Benchmark for Cs2Mo5O16 (C2/c)

Volume
- lab: 15.62 Å³/atom (diffraction)
- calculated, r²SCAN: 15.88 Å³/atom